Calculated properties

1. zinc silicon nitride [R3m, #160], +2.4% biaxial strain parallel to (0001): PET-OMat-S+D3(BJ) (machine-learned potential) volume 10.9 Å³/atom
2. GaIn3P2Sb2 [R3m]: SevenNet-l3i5 (machine-learned potential) bulk modulus 42 GPa
3. yttrium sesquioxide [Pbcn, #60]: r2SCAN lattice constant a 8.323 Å, lattice constant b 5.764 Å, lattice constant c 5.879 Å, density 5.318 g/cm³, mean distance to the nearest neighbour 2.235 Å; vs measured: Y2O3 (cubic, Mn2O3 type, Ia-3): density 5.01 g/cm³ (X-ray cell dimensions)
4. PtPdSi (platinum palladium silicide) [F4̄3m, #216]: SevenNet-0 (machine-learned potential) longitudinal speed of sound in a polycrystal 4.490 km/s, transverse speed of sound in a polycrystal 1.869 km/s, elastic Debye temperature 251.1 K
5. Pt-Pb compound PtPb₄ [Ccce, #68]: PBEsol volume 26.8 Å³/atom; vs measured: PtPb4 (P4/nbm): volume 26.55 Å³/atom (diffraction)
6. C7 Ge1 [P4̄3m, #215]: LDA mean electron effective mass 0.44 m_e
7. Ge1 Si1 Ti1 [F222, #22], under uniaxial strain of +3% in the [100] direction: r2SCAN density of states within about 0.2 eV of the Fermi level 0.317 states/eV per atom
8. TaNbN₂ (tantalum niobium nitride) [Pmm2, #25]: PBE volume 10.9 Å³/atom